Computed values

Task: estimate the r2SCAN result for Sc₆As₅Te (C2/m).
Answer: atomic volume 21.3 Å3/atom

Task: estimate the r2SCAN result for USc₂O₆ (P4₂/mnm).
Answer: atomic volume 12.9 Å3/atom

Q: What does r2SCAN+rVV10 give for Sn₃SrTe₄ (Pm3̄m)?
A: The atomic volume is 33.2 Å3/atom.

Task: estimate the r2SCAN+U result for CrTiSbO6 (P42nm).
Answer: atomic volume 10.7 Å3/atom

Q: What does r2SCAN+U give for V₂GaO₆ (Cm)?
A: The atomic volume is 12.4 Å3/atom.

Q: What does PBEsol give for zirconium digermanide (ZrGe₂) (Cmcm)?
A: The atomic volume is 17.8 Å3/atom.
Experiment gives it a volume of 17.78 Å³/atom (diffraction).

Q: What does r2SCAN give for gadolinium oxyorthosilicate (Gd₂SiO₅) (C2/c)?
A: The atomic volume is 13.9 Å3/atom.

Q: What does r2SCAN+rVV10 give for Ga₄MnZnSe₈ (P4̄)?
A: The atomic volume is 24.1 Å3/atom.

Q: What does r2SCAN give for Cu₅Y₃ (Cmcm)?
A: The atomic volume is 18.8 Å3/atom.

Q: What does HSE06 give for HfTi3O8 (P2/c)?
A: The atomic volume is 10.7 Å3/atom.

Q: What does rev-vdW-DF2 give for dibarium nitride (Ba₂N) (R3̄m)?
A: The atomic volume is 34.0 Å3/atom.
When it is measured, the volume is 35.03 Å³/atom (293 K, diffraction).

Q: What does r2SCAN+U give for CoCs₂O₃ (Cmce)?
A: The atomic volume is 21.7 Å3/atom.

Task: estimate the r2SCAN+rVV10 result for ZnCdGe₂As₄ (I4̄).
Answer: atomic volume 23.6 Å3/atom

Task: estimate the r2SCAN result for Ta₅GeSi₂ (I4/mcm).
Answer: atomic volume 16.0 Å3/atom

Q: What does vdW-DF-cx give for Rb₂Te₂ (Pbam)?
A: The atomic volume is 38.0 Å3/atom.

Task: estimate the r2SCAN+rVV10 result for Sc₄AsTe₃ (P6₃/mmc).
Answer: atomic volume 23.9 Å3/atom

Task: estimate the r2SCAN result for Cu₃Pt₂Tb (P6/mmm).
Answer: atomic volume 15.9 Å3/atom

Q: What does r2SCAN give for ordered Hf₀.₅Zr₀.₅Pt₃ (P6₃/mmc)?
A: The atomic volume is 16.2 Å3/atom.

Q: What does r2SCAN+rVV10 give for SiTe (Cmc21)?
A: The atomic volume is 28.7 Å3/atom.

Q: What does r2SCAN+rVV10 give for Zn5Se4S (R3m)?
A: The atomic volume is 21.9 Å3/atom.

Q: What does r2SCAN+rVV10 give for BiScO4 (I41md)?
A: The atomic volume is 12.8 Å3/atom.

Q: What does r2SCAN give for Bi₂Sn₂La₅ (Cmce)?
A: The atomic volume is 34.4 Å3/atom.

Task: estimate the r2SCAN+rVV10 result for HgAg₂GeS₄ (I4̄).
Answer: atomic volume 22.8 Å3/atom

Task: estimate the HSE06 result for Zn₃CaSe₄ (I4̄2m).
Answer: atomic volume 25.9 Å3/atom